Crystal  Symmetry  System  Method  Remark  Volume per atom [Å³/atom]  expt.
HfZrN2  C2, No. 5  -  DFT (PBEsol)  -  11.6  -
PdCuAl2  P-3m1  -  PET-MAD-S 1.6 (machine-learned potential)  -  15.9  -
Si7C3  Imm2, No. 44  -  DFT (PBEsol)  -  14.2  -
LiMg2Tl  Fm-3m, No. 225  -  DFT (PBE)  -  21.5  volume = 19.97 Å³/atom (diffraction)
GeSSe  P1, No. 1  -  PET-OMat-S+D3(BJ) (machine-learned potential)  -  24.5  -
Co4NiSi10  C2/m, No. 12  uniaxially strained by -0.8% along [001]  DFT (PBE)  -  12.9  -
W4Se5Te3  Cm, No. 8  uniaxially strained by +0.75% along [001]  PBE+D3(BJ)  -  21.7  -
Ca2BiNbO6  P4/mmm, No. 123  -  DFT (PBE)  -  15.1  -
Sn5S4Se  C2/m  -  SevenNet-l3i5 (machine-learned potential)  -  25.5  -
L12 Fe3Pt  Pm-3m, No. 221  +2.4% biaxial strain parallel to (001)  MEAM (force field)  -  12.7  unstrained Fe3Pt (Pm-3m): volume = 14.49 Å³/atom (diffraction)
L10 MnPd  P4/mmm  -  DFT-LDA  not the ground state  13.9  volume = 14.84 Å³/atom (diffraction)
Cr2O3S3  Cmm2  -  PBE+D3(BJ)  -  24.8  -
zinc-blende SiGe  F-43m  -  GFN1-xTB (tight binding)  -  23.1  -
Ga4SnO8  C2/m  +3% biaxial strain in the (100) plane  MACE-MPA-0 (machine-learned potential)  -  12.3  -
Pb5Sn5S6Te4  Cm, No. 8  +1.2% biaxial strain parallel to (100)  DFT (PBE)  -  30.9  -
ZrTiO4  Cm, No. 8  uniaxially strained by +1.6% along [010]  DFT-LDA  -  13.1  -